Compound; Space group; Method; Formation enthalpy [eV per atom]; lab value
La3CdFe4O12; Pm, No. 6; r2SCAN+U; -2.46; -
LaZn; Pnma; r²SCAN; -0.30; LaZn (Pm-3m): formation enthalpy = -60 kJ/mol (give or take 0.053, at 298 K, by solution calorimetry in tin)